Computed values

Li2BeF4 (I4/m, No. 87) by r²SCAN+rVV10 => ΔHf -3.29 eV atom⁻¹ [lab value: Li2BeF4 (R-3): formation enthalpy = -2273 kJ/mol (298 K, Kubaschewski's thermochemical tables)]
Nb2Te6I (P21/c, No. 14) by r²SCAN+rVV10 => ΔHf -0.45 eV atom⁻¹
cubic RbTaO3 by DFT-r2SCAN => ΔHf -2.82 eV atom⁻¹
Cu2Ge4SiSe7 (Imm2) by DFT-r2SCAN => ΔHf -0.21 eV atom⁻¹
OsSi2 (C2/m, No. 12) by DFT-r2SCAN => ΔHf -0.41 eV atom⁻¹ [lab value: OsSi2 (Cmce): formation enthalpy = -114.7 kJ/mol]
FeCu2Be3 (P4/mmm, No. 123) by DFT-r2SCAN => ΔHf -0.09 eV atom⁻¹
Cu3ZnS8 (R-3, No. 148) by DFT-r2SCAN => ΔHf -0.25 eV atom⁻¹
Na4PtAu (I422, No. 97) by DFT-PBEsol => ΔHf -0.16 eV atom⁻¹
Rb2CoH5 (P4/mmm, No. 123) by DFT-r2SCAN => ΔHf -0.18 eV atom⁻¹
BaMg3Cd2 (P6/mmm, No. 191) by DFT-PBEsol => ΔHf -0.20 eV atom⁻¹
Ca5Si2N6 (C2/m, No. 12) by DFT-r2SCAN => ΔHf -1.35 eV atom⁻¹
BaBr3 (P-1, No. 2) by r²SCAN+rVV10 => ΔHf -1.84 eV atom⁻¹
Li4Ag2Te3 (P-3m1, No. 164) by DFT-PBEsol => ΔHf -0.68 eV atom⁻¹
Co4BeGaSi2 (R-3m, No. 166) by DFT-r2SCAN => ΔHf -0.36 eV atom⁻¹
K3Cd4As4 (I4/mmm, No. 139) by DFT-r2SCAN => ΔHf -0.46 eV atom⁻¹
Ru2PtBe (P4mm, No. 99) by DFT-PBEsol => ΔHf -0.25 eV atom⁻¹
AgMoO3 (Pm-3m, No. 221) by DFT-PBEsol => ΔHf -1.37 eV atom⁻¹
Ti4AlGeC2 (P-6m2) by DFT-r2SCAN => ΔHf -0.84 eV atom⁻¹
Pd2PtH2 (Pbam) by DFT-PBEsol => ΔHf -0.09 eV atom⁻¹
LiScH (P4/nmm, No. 129) by DFT-r2SCAN => ΔHf -0.31 eV atom⁻¹
Mg6NiGa2 (P-62m, No. 189) by DFT-PBE => ΔHf -0.15 eV atom⁻¹
BaMg2Cu4Ge2 (P4/mmm, No. 123) by DFT-PBEsol => ΔHf -0.22 eV atom⁻¹
Cs2Na2TiSe4 (P42/mcm, No. 132) by r²SCAN+rVV10 => ΔHf -1.42 eV atom⁻¹
Ba3Sc2O5Cl2 (I4/mmm) by r²SCAN+rVV10 => ΔHf -3.45 eV atom⁻¹
NaMo3S3 (C2/m, No. 12) by r²SCAN+rVV10 => ΔHf -0.83 eV atom⁻¹
Tl4SnS3 (I4/mcm, No. 140) by r²SCAN+rVV10 => ΔHf -0.36 eV atom⁻¹
PtZnSi (Pnma) by DFT-r2SCAN => ΔHf -0.49 eV atom⁻¹
LiTi2Al5 (I4/mmm, No. 139) by DFT-r2SCAN => ΔHf -0.37 eV atom⁻¹
KMg2Zn2As3 (P-4m2) by DFT-r2SCAN => ΔHf -0.60 eV atom⁻¹
Li2Ag (P6/mmm, No. 191) by DFT-r2SCAN => ΔHf -0.13 eV atom⁻¹
K2MgBr2Cl2 (I4/mmm, No. 139) by r²SCAN+rVV10 => ΔHf -2.10 eV atom⁻¹
Bi3IBr (C2/m, No. 12) by r²SCAN+rVV10 => ΔHf -0.33 eV atom⁻¹